{"compound": "(ClO2)PF6", "space_group": "C2/c", "method": "hybrid DFT (HSE06)", "calculated minimum direct energy gap [eV]": 3.72}
{"compound": "Be9Sb2SiTe8", "space_group": "No. 25", "method": "hybrid DFT (HSE06)", "calculated minimum direct energy gap [eV]": 1.48}
{"compound": "RhAsSe", "space_group": "No. 29", "method": "hybrid DFT (HSE06)", "calculated minimum direct energy gap [eV]": 2.02}
{"compound": "CuBS2", "space_group": "P-4m2", "method": "hybrid DFT (HSE06)", "calculated minimum direct energy gap [eV]": 1.90, "observed": "CuBS2 (I-42d): optical gap 3.61 eV (at an unstated temperature, by diffuse reflectance, on a powder)"}
{"compound": "Re2CaO8", "space_group": "No. 147", "method": "hybrid DFT (HSE06)", "calculated minimum direct energy gap [eV]": 5.76}
{"compound": "PbSrSeS", "space_group": "No. 123", "method": "hybrid DFT (HSE06)", "calculated minimum direct energy gap [eV]": 1.22}
{"compound": "PdNiCs4SbP3", "space_group": "No. 44", "method": "DFT (r2SCAN)", "calculated minimum direct energy gap [eV]": 0.72}
{"compound": "AlTeBr", "space_group": "No. 61", "method": "HSE06+D3", "calculated minimum direct energy gap [eV]": 3.66, "ρ_calc [g/cc]": 4.14, "energy relative to competing phases [meV atom⁻¹]": 39}
{"compound": "TiFe2MnO6", "space_group": "No. 146", "method": "r2SCAN+U", "calculated minimum direct energy gap [eV]": 1.46}
{"compound": "BeZnS2", "space_group": "No. 115", "method": "hybrid DFT (HSE06)", "calculated minimum direct energy gap [eV]": 3.94, "ρ_calc [g/cc]": 3.38, "energy relative to competing phases [meV atom⁻¹]": 42}
{"compound": "Cu2SrS2", "space_group": "No. 164", "method": "hybrid DFT (HSE06)", "calculated minimum direct energy gap [eV]": 2.17, "ρ_calc [g/cc]": 4.90, "energy relative to competing phases [meV atom⁻¹]": 13}
{"compound": "LaHBr2", "space_group": "No. 160", "method": "hybrid DFT (HSE06)", "calculated minimum direct energy gap [eV]": 4.94}
{"compound": "CuAgBaSiTe4", "space_group": "No. 144", "method": "hybrid DFT (HSE06)", "calculated minimum direct energy gap [eV]": 1.98}
{"compound": "NiBiO4", "space_group": "No. 109", "method": "r2SCAN+U", "calculated minimum direct energy gap [eV]": 0.30}
{"compound": "Ti3Bi2O9", "space_group": "No. 4", "method": "r2SCANh", "calculated minimum direct energy gap [eV]": 3.30, "calculated Eg (with SOC) [eV]": 3.23, "ρ_calc [g/cc]": 6.86, "energy relative to competing phases [meV atom⁻¹]": 42}
{"compound": "Be5MgN4", "space_group": "No. 10", "method": "hybrid DFT (HSE06)", "calculated minimum direct energy gap [eV]": 4.80, "ρ_calc [g/cc]": 2.92}